With PBE, we obtain for Ge1 Si1 Ti1 (space group Fdd2) a volume of 15 Å³/atom.
With vdW-DF, we obtain for HfZrTi2O8 (space group C222) (+1% biaxial strain in the (100) plane) a volume of 14 Å³/atom.
With optB88-vdW, we obtain for NbRu2Al (space group Fm-3m) a volume of 15 Å³/atom. When NbRu2Al (Fm-3m) is measured, the volume is 14.43 Å³/atom (diffraction).
With GFN1-xTB (tight binding), we obtain for C7 Ge1 Si7 Sn1 (space group P3m1) (uniaxially strained by -1% along [0001]) a volume of 13 Å³/atom.
Calculations on Co2 Ni1 Sn2 Y1 (space group P-62m) with PBE yield a volume of 17 Å³/atom.
Calculations on anatase TiO2 (space group I41/amd) (+1% biaxial strain in the (001) plane) with Buckingham (force field) yield a volume of 11 Å³/atom. Experimentally, unstrained TiO2 (I41/amd) has a volume of 11.36 Å³/atom (diffraction).
With PBE, we obtain for Cu1 Zr1 (space group Pm-3m) a volume of 17 Å³/atom.
With PBE, we obtain for cesium silver indium chloride double perovskite (space group Fm-3m) a volume of 30 Å³/atom. Experimentally, it has a volume of 28.68 Å³/atom (213 K, diffraction).
Calculations on In2GaAlO6 (space group P-6m2) (-1.5% uniaxial strain along [11-20]) with LDA yield a volume of 11 Å³/atom.
With r2SCAN, we obtain for As2 In3 P1 (space group C222) a volume of 28 Å³/atom.
With MACE-MPA-0 (machine-learned potential), we obtain for Ge5 Si9 (space group R3m) a volume of 21 Å³/atom.
With PBE+D3(BJ), we obtain for Cd1 Cl1 Hg1 P1 (space group Pmm2) (under biaxial strain of -1.2% in the (010) plane) a volume of 28 Å³/atom.
Calculations on Cl1 F6 K2 Pb1 (space group Fm-3m) with PET-MAD-S 1.6 (machine-learned potential) yield a volume of 21 Å³/atom.
With PBE+D3(BJ), we obtain for S4 Sn1 V1 (space group P3m1) (under biaxial strain of -0.75% in the (0001) plane) a volume of 20 Å³/atom.
With SevenNet-0 (machine-learned potential), we obtain for As2 Ca1 Mn2 (space group P-3m1) (under biaxial strain of +1% in the (0001) plane) a volume of 20 Å³/atom.
With PW91, we obtain for zinc germanium nitride (space group P3m1) a volume of 12 Å³/atom. Experimentally, ZnGeN2 (Pna21) has a volume of 11.40 Å³/atom (diffraction).
Calculations on CrFeB8 (space group P2/m) (+2.4% biaxial strain in the (001) plane) with MACE-MPA-0 (machine-learned potential) yield a volume of 8 Å³/atom.
Calculations on Li1 Se6 Ti3 (space group P-3m1) (under biaxial strain of +2.4% in the (0001) plane) with PBE+D3(BJ) yield a volume of 20 Å³/atom.
With PBEsol, we obtain for Cd1 Mn1 Te3 Zn1 (space group Imm2) a volume of 31 Å³/atom.
With PET-MAD-S 1.6 (machine-learned potential), we obtain for Al1 In2 P1 Sb2 (space group C2/m) (2 GPa) a volume of 25 Å³/atom.
With r2SCAN, we obtain for BaMnSb2 (space group I4/mmm) a volume of 31 Å³/atom. In experiments on BaMnSb2 (I4/mmm), the volume is 31.22 Å³/atom (diffraction).
Calculations on Mo1 Nb1 S8 W2 (space group P3m1) (under biaxial strain of -1% in the (0001) plane) with PBE+D3(BJ) yield a volume of 17 Å³/atom.
With PBEsol+D3, we obtain for silica (space group Ibam) (8 GPa) a volume of 10 Å³/atom. Experiment gives SiO2 (P3221) at ambient pressure a volume of 12.54 Å³/atom (diffraction).
Calculations on Ca1 O2 Zn1 (space group P3m1) (under biaxial strain of -2% in the (0001) plane) with PET-OMat-S (machine-learned potential) yield a volume of 12 Å³/atom.
With r2SCAN, we obtain for N5 Nb4 Ta1 (space group I4/mmm) a volume of 11 Å³/atom.
With PW91, we obtain for Co1 Pd1 (space group Pm-3m) a volume of 14 Å³/atom.
With PET-OMAD-S (machine-learned potential), we obtain for Au1 Cd4 Li2 Zn1 (space group R3m) a volume of 17 Å³/atom.
Calculations on Ge1 Pd2 (space group P6_3/mmc) (15 GPa) with PBEsol yield a volume of 14 Å³/atom.
With PBE, we obtain for GeSiO4 (space group P21) a volume of 16 Å³/atom.
Calculations on Al2 Mg1 (space group Fd-3m) (under biaxial strain of +1.5% in the (001) plane) with PBE yield a volume of 19 Å³/atom.
Calculations on Pt2 Se6 Sn1 (space group P-3m1) with PBE+D3(BJ) yield a volume of 22 Å³/atom.
With PET-OMat-S (machine-learned potential), we obtain for Hg2ZnTe3 (space group C2) (+1% biaxial strain in the (100) plane) a volume of 32 Å³/atom.